Simulation summary

TiPd2 in I4/mmm, No. 139, +1% uniaxial strain along [100]; EAM (force field); lowest zone-center optical phonon frequency (negative if imaginary) 156.2 1/cm
NaCl-type SrO, +0.8% biaxial strain in the (001) plane; r²SCAN; cell volume per atom 17.4 Å^3/atom [lab value: unstrained SrO (Fm-3m): volume 17.18 Å³/atom (diffraction)]
LiCuGa2Se4 in I-4, No. 82; PET-MAD-S 1.6 (machine-learned potential); E_f -0.82 eV per atom
Al2HfN2 in R-3m, No. 166; BEEF-vdW; cell volume per atom 11.5 Å^3/atom
WRu2Ag in Ama2, No. 40; PBEsol; θD from the mean sound velocity 402.5 K
Bi2PbSnO6 in R-3, No. 148; r²SCAN (remark: doubtful); directionally averaged hole effective mass (harmonic mean) 0.945 mₑ
GaIn3As3Sb in Cm, No. 8; PBEsol; K0 55 GPa
Cd6Zn2SSe7 in P3m1, No. 156, +4.5% biaxial strain in the (0001) plane, other dimensions held; HSE06; calculated direct band gap 1.460 eV; energy relative to the unstrained structure 37.02 meV atom⁻¹; mean biaxial stress (tension positive) 4.420 GPa
BiSbV2O8 in P2; r²SCAN; lowest zone-center optical phonon frequency (negative if imaginary) 29.18 1/cm; mean clamped-ion dielectric constant 4.358; zero-frequency electronic refractive index (directional average) 2.088
NbRuRhAl in P4mm, No. 99; PET-MAD-S 1.6 (machine-learned potential); lowest zone-center optical phonon frequency (negative if imaginary) 121.5 1/cm
ScAlO3 in R-3; r2SCAN+D3(BJ)-ATM (remark: doubtful); directionally averaged hole effective mass (harmonic mean) 2.021 mₑ
Ba2Sn3O8 in C2/m, No. 12; rigid-ion Morse (force field) (remark: without LO-TO splitting); highest Γ-point phonon frequency 739 1/cm
orthorhombic SiS2; AFQMC; E_coh 4.369 eV per atom [lab value: cohesive energy 4.21 eV per atom (heats of formation)]
BaPdCdGa in R3m, No. 160, +1% uniaxial strain along [0001]; r2SCAN+SOC; cell volume per atom 26.6 Å^3/atom
In7P2As3Sb2 in R3m, No. 160, -1.5% uniaxial strain along [1-100]; PET-OMat-S (machine-learned potential); lowest zone-center optical phonon frequency (negative if imaginary) 21.51 1/cm
In3BP4 in Amm2, No. 38; PBEsol; K0 75 GPa
CdZnSeTe in Pmm2, No. 25, +3% biaxial strain in the (001) plane; HSE06; calculated E_gap 1.48 eV
Ag2SbAlTe4 in I-4, No. 82; LDA; E_f -0.06 eV per atom
CaAuMgSi2 in I-4m2, No. 119; TPSS; E_f -0.46 eV per atom
NiAs-type MgSe in P63/mmc, No. 194; TASK; calculated E_gap 4.77 eV [lab value: MgSe (zincblende, F-43m): band gap 4.0 eV]
TiNbFe in Imma, No. 74; HSE06; K0 185 GPa
Fr2LuAgI3Br3 in Fmm2, No. 42; r²SCAN (remark: doubtful: the cell and its end members may not have kept one structure); mixing energy relative to Fr2LuAgBr6 and Fr2LuAgI6 in the Fm-3m structure 7.577 meV atom⁻¹
Zn4SiGe3N8 in P1, No. 1; PBEsol; longitudinal wave velocity of the polycrystalline aggregate 7.457 km s⁻¹; S-wave velocity of the polycrystalline material 4.199 km s⁻¹; θD from the mean sound velocity 624.6 K
Pd4Pt2Ge3 in Amm2, No. 38; PET-OMat-S (machine-learned potential); G_VRH 35.81 GPa; VRH-averaged elastic modulus E 99.98 GPa; Γ-point frequency of the computational cell's topmost phonon branch 232.0 1/cm; νH 0.396; longitudinal wave velocity of the polycrystalline aggregate 4.131 km s⁻¹; S-wave velocity of the polycrystalline material 1.715 km s⁻¹